Calculated properties

Cs2GaAlSe4 (C2/c) by HSE06 → calculated energy gap 3.1 eV
rhombohedral La4Si2TeS (R-3m, #166) by r2SCAN+rVV10 → calculated energy gap 0.0 eV
tetragonal CaSiP2 (I-42d, #122) by r²SCAN → calculated energy gap 1.6 eV
delafossite copper gallium oxide by r²SCAN → calculated energy gap 1.3 eV [experimental value: band gap 2.55 eV (powder, optical absorption)]
tetragonal CuMg4Zn4Be6AlTe16 (I-4, #82) by HSE06 → calculated energy gap 2.5 eV
Be3ZnPo4 (P3m1) by DD-RSH-CAM with spin-orbit coupling → calculated energy gap 1.1 eV
pyrochlore calcium pyrotantalate by HSE06 → calculated energy gap 3.8 eV
Li2Be7Nb2O11 (R3m) by HSE06 → calculated energy gap 2.7 eV
monoclinic Pd9Zn9Si2 (P2_1/c, #14) by PBEsol → calculated energy gap 0.0 eV
tetragonal BaCuSF (barium copper sulfur fluoride) (P4/nmm, #129) by an optimally tuned hybrid with spin-orbit coupling → calculated energy gap 3.3 eV [experimental value: band gap 3.2 eV (optical measurement)]
orthorhombic Ca2VO4 (Pbam, #55) by HSE06 → calculated energy gap 3.2 eV
tetragonal Ca4Bi2O (I4/mmm, #139) by HSE06 with spin-orbit coupling → calculated energy gap 0.9 eV
Cu3Au-type TiPt3 by r²SCAN → calculated energy gap 0.0 eV
Li2BaGeTe4 (I-42m) by HSE06+D3 → calculated energy gap 0.7 eV
LaAcAl2O6 (Fm-3m) by r²SCAN → calculated energy gap 4.3 eV
triclinic CaCd15Ge15SiAs32 (P1, #1) by HSEsol → calculated energy gap 0.7 eV